Simulation summary

crystal & symmetry & case & method & volume [Å³ per atom] & experiment \\
\hline
ScAu4Sn & P6/mmm & - & HSEsol & 18.8 & - \\
tetragonal SrCu$_{2}$Ge$_{2}$ & I4/mmm, no. 139 & - & r2SCAN+SOC & 18.4 & - \\
trigonal SnGe$_{3}$C$_{2}$ & P3m1, no. 156 & +1.6% equibiaxial strain in (0001) & DFT-r2SCAN & 17.4 & - \\
TiSe2 & P42/mnm & - & SCAN & 22.7 & TiSe2 (P-3m1): volume = 21.60 Å³/atom (diffraction) \\
tetragonal Ta$_{4}$Ru$_{3}$Al & P4/mmm, no. 123 & - & DFT-PBEsol & 15.8 & - \\
rhombohedral Sn$_{2}$Si$_{3}$ & R3m, no. 160 & - & rev-vdW-DF2 & 26.1 & - \\
CaCrBr5Cl & P1 & - & r2SCAN+rVV10 & 27.7 & - \\
cubic Ti$_{3}$TaO & Pm-3m, no. 221 & - & LDA+U & 14.4 & - \\
triclinic Mo$_{3}$WO$_{12}$ & P1, no. 1 & +1.5% equibiaxial strain in (001) & DFT-HSE06 & 13.8 & - \\
IrAsTe & P213 & - & DFT-PBEsol & 19.5 & - \\
orthorhombic TiAl$_{2}$ & Cmmm, no. 65 & -1% equibiaxial strain in (100) & MS-B86bl & 15.8 & unstrained TiAl2 (Cmmm): volume = 16.09 Å³/atom (diffraction) \\
tetragonal Ba$_{3}$Sc$_{2}$O$_{7}$ & I4/mmm, no. 139 & - & DFT (LDA) & 14.9 & - \\
ScInPbBr6 & P312 & - & PET-OMat-S (machine-learned potential) & 38.1 & - \\
rhombohedral In$_{2}$Ga$_{2}$AlAs$_{5}$ & R3m, no. 160 & - & rev-vdW-DF2 & 25.6 & - \\
YRh2Ga2C & Fmmm & - & DFT-PBEsol & 16.4 & - \\
PtHgF6 & R-3 & - & r2SCAN+rVV10 & 13.6 & - \\